Calculated properties

With r²SCAN, we obtain for CsNbO$_{3}$ (cesium niobate) (Pm$\bar{3}$m) a volume of 14.0 Å³ per atom. In experiments on CsNbO3 (P21/c), the volume is 18.67 Å³/atom (diffraction).
With PBEsol, we obtain for PbSnSTe (R3m) a volume of 28.2 Å³ per atom.
Calculations on Sc$_{2}$TeSe (P3m1) ((0001) plane strained biaxially by -1.6%) with PBE+D3(BJ) yield a volume of 23.4 Å³ per atom.
Calculations on NiAs-type molybdenum mononitride (P6$_{3}$/mmc) with PBE yield a volume of 10.2 Å³ per atom. In the lab, MoN (P63mc) shows a volume of 10.01 Å³/atom (diffraction).
With PBEsol, we obtain for the indium gallium aluminum phosphide InGaAlP$_{3}$ (P3m1) a volume of 21.9 Å³ per atom.
With LDA, we obtain for Li$_{2}$HfO$_{3}$ (lithium hafnate) (C2/m) ((001) plane strained biaxially by +2%) a volume of 10.4 Å³ per atom.
With LDA, we obtain for monoclinic S1 Se1 Sn4 Te2 (Pm) a volume of 27.9 Å³ per atom.
With r²SCAN, we obtain for bixbyite indium oxide ((001) plane strained biaxially by -3%) a volume of 12.8 Å³ per atom. As measured, unstrained In2O3 (Ia-3) has a volume of 12.94 Å³/atom (diffraction).